First-principles data

When rhombohedral HgIn4As4Te in No. 160 is calculated with r²SCAN, the volume is 29.8 Å³/atom. We ran r²SCAN on Sn4PbMgSe6 in C2/m and found that its volume is 26.9 Å³/atom. When tetragonal Ba2AuAg3Ge4 in No. 115 (under 1.5 GPa) is calculated with GGA-PBEsol, the volume is 21.9 Å³/atom. When C4H5NO3 in P212121 (at 1 GPa) is calculated with SevenNet-0+D3(BJ) (machine-learned potential) (remark: doubtful: it relaxed to a cell whose proportions differ from the given one's by over 8%), the volume is 8.5 Å³/atom. In the lab, C4H5NO3 (P212121) at ambient pressure shows a volume of 9.60 Å³/atom (295 K, diffraction). When rhombohedral AgCu2Al4 in No. 166 is calculated with r²SCAN, the volume is 14.8 Å³/atom. When ZrTiO4 in P-421m (+2% uniaxial strain along [001]) is calculated with DFT-LDA, the volume is 11.3 Å³/atom. When tetragonal TiMnPt2 in No. 123 is calculated with PET-OMat-S (machine-learned potential), the volume is 14.3 Å³/atom. When tetragonal WCoNi6 in No. 123 is calculated with EAM (force field), the volume is 11.3 Å³/atom.